DFT results

Ti$_2$TaSn (P4$_2$/mmc), under biaxial strain of +1% in the (001) plane; DFT (r2SCAN); volume: 18.3 Å^3/atom
Ge$_2$H$_{12}$B$_2$N$_2$ (P2$_1$/c); r2SCAN+rVV10 (remark: doubtful); volume: 9.4 Å^3/atom
Sr2AgSn (P21/m); DFT (r2SCAN); compression modulus: 32 GPa
ordered CdSi$_{0.5}$Ge$_{0.5}$O$_3$ (R$\bar{3}$), R$\bar{3}$ ordered phase, 0% dissimilar pairs; DFT (r2SCAN); ΔH$_f$: -1.93 eV/atom
BaAg2GeSi (I4mm); PET-OMat-S (machine-learned potential); volume: 22.8 Å^3/atom
C12H12N2Te2 (P-1), at 1 GPa; rVV10; volume: 10.6 Å^3/atom; vs measured: C12H12N2Te2 (P-1) at ambient pressure: volume 11.63 Å³/atom (93 K, diffraction)
ordered Hf$_{0.5}$Zr$_{0.25}$Ti$_{0.25}$O$_2$ (C2/m); CAM-B3LYP; theoretical bandgap energy: 7.27 eV
MnFeIr$_2$Co$_2$Pb$_2$ (P$\bar{4}$m2); BEEF-vdW (remark: doubtful: the average over energy may be far from the value at the Fermi level itself, and can even change the other way); DOS near E$_F$ (about ±0.2 eV): 0.551 states/eV per atom; spin polarization P close to the Fermi level: -22.52 %
ordered Sn$_{0.2}$Ge$_{0.8}$Se (Immm); DFT (r2SCAN); ΔH$_f$: -0.18 eV/atom
Nb2SnSe6 (C2/m); r2SCAN+rVV10; D$_{calc}$: 5.961 g/cm^3; average nearest-neighbor distance: 2.622 Å; unit cell dimension a: 16.54 Å; unit-cell parameter b: 3.590 Å; unit-cell parameter c: 7.567 Å; angle β between the conventional lattice vectors a and c: 105.2 °
Ca$_3$ScNSb$_2$ (Immm), uniaxial strain ε = -0.5% along [010]; DFT (PBEsol); DOS near E$_F$ (about ±0.2 eV): 0.034 states/eV per atom; elastic strain energy: 0.262 meV atom⁻¹; uniaxial stress (+ tensile, − compressive): -0.645 GPa
Sc$_3$Ni (Cmcm), (001) plane strained biaxially by -4.5%, remaining dimensions unchanged; BLYP; DOS near E$_F$ (about ±0.2 eV): 1.307 states/eV per atom
half-Heusler MgCuSb (F-43m), -1.5% biaxial strain in the (001) plane; DFT (r2SCAN); D$_{calc}$: 5.976 g/cm^3; average nearest-neighbor distance: 2.665 Å; minimum distance from Sb to its nearest neighbors: 2.665 Å; distance from antimony to the furthest atom in its first coordination sphere: 2.665 Å; lattice strain perpendicular to the (001) planes: 1.425 %
Fe5B2Si (I4/mcm), +2.4% uniaxial strain along [100]; DFT (r2SCAN); volume: 10.0 Å^3/atom
CCl$_4$ (C2/c), 8 GPa; HSE06+D3; theoretical minimum direct energy gap: 5.807 eV
PbN3Cl (P2_1/m); hybrid DFT (HSE06); theoretical minimum direct energy gap: 3.867 eV; median photon energy of the optical transitions: 6.764 eV
MnFe$_4$Pt$_3$Pd$_4$ (Pmmm); v2-sregTM (remark: not the ground state); theoretical bandgap energy: 0.00 eV
NaIn$_3$As$_2$S$_2$ (P$\bar{4}$m2); DFT (r2SCAN); theoretical bandgap energy: 0.74 eV
AgNCO (R3m); hybrid DFT (HSE06); volume: 16.1 Å^3/atom
Ga3BAs4 (Cm); DFT (r2SCAN); unit cell dimension a: 12.77 Å; unit-cell parameter b: 3.845 Å; unit-cell parameter c: 6.708 Å; D$_{calc}$: 5.312 g/cm^3; average nearest-neighbor distance: 2.270 Å; angle β between the conventional lattice vectors a and c: 99.55 °
BaMoS$_4$ (I4$_1$/a), (001) plane strained biaxially by +2.4%, remaining dimensions unchanged; DFT (r2SCAN); elastic strain energy: 6.744 meV atom⁻¹; ⟨σ$_∥$⟩ (tension positive): 1.579 GPa
RuRh$_4$Ni$_5$ (P3m1), under biaxial strain of +1.5% in the (0001) plane; DFT (r2SCAN); volume: 12.6 Å^3/atom
BaFe$_2$As$_4$O$_{14}$ (C2/c); HLE17 (remark: not the ground state); total magnetic moment per atom: 0.48 μB/atom
ordered InAs$_{0.2}$Sb$_{0.8}$ (R$\bar{3}$m), 6 GPa; hybrid DFT (HSE06); DOS near E$_F$ (about ±0.2 eV): 0.459 states/eV per atom